First-principles data

[MGGAC] SnSi₈C (space group R3m), under uniaxial strain of -2.4% in the [11-20] direction: average DOS within approximately ±0.2 eV of the Fermi level = 0.100 states/eV per atom
[DFT (r2SCAN)] ordered GeS₁.₅Te₀.₅, two-dimensional crystal, biaxial strain ε_∥ = -1.6%: E_vac − E_F = 5.20 eV
[WC] strontium yttrium sulfide SrY₂S₃ (space group P-3m1), P3m1-ordered, unlike-pair fraction 17%: computed band gap E_g = 0.00 eV
[DFT (r2SCAN)] Ca2GeO4 (space group P21/c): mean distance between the Ca site and its first-shell neighbors = 2.485 Å
[r2SCAN+SOC] ScAsS2 (space group C2/c) (remark: doubtful: it includes the strain energy of another functional's geometry): heat of formation = -1.14 eV atom⁻¹
[MN12-L] strontium tantalum oxide SrTa₂O₆ (space group P4/mmm): median energy of optical excitations = 7.424 eV
[hybrid DFT (HSE06)] ordered Sr₂AsCl₀.₅Br₀.₅ (space group Imma): ρ_calc = 4.006 g/cm³, average nearest-neighbour interatomic distance = 3.090 Å, unit cell dimension a = 8.952 Å, length of lattice vector b = 12.84 Å, length of lattice vector c = 8.884 Å
[hybrid DFT (HSE06)] CoNi₃ intermetallic (space group I4/mmm): average DOS within approximately ±0.2 eV of the Fermi level = 0.412 states/eV per atom, spin polarisation near the Fermi level = -49.42 %, maximum local spin moment = 2.085 Bohr magnetons; vs experimental value: CoNi3 (alloy, Fm-3m): ordered moment 1.9 μB (for Co, neutron diffuse scattering)
[DFT (r2SCAN)] lead rhodium fluoride PbRhF₆ (space group R-3): ρ_calc = 5.847 g/cm³, average nearest-neighbour interatomic distance = 1.989 Å, unit cell dimension a = 5.251 Å, length of lattice vector c = 15.13 Å, mean Pb-site bond distance (CN = 6) = 2.451 Å
[PET-OMat-S (machine-learned potential)] TiWMoCo intermetallic (space group Imm2), under uniaxial strain of -0.5% in the [010] direction: E_strain = 0.226 meV/atom, uniaxial stress (tension positive) = -0.939 GPa
[SevenNet-0 (machine-learned potential)] Rh₂Ni₁₂CuAg intermetallic (space group Cmmm): bulk modulus B = 198 GPa
[RPA@r2SCAN] hexagonal diamond Si (space group P63/mmc): energy difference ΔE with respect to the P43212 phase = -163.7 meV/atom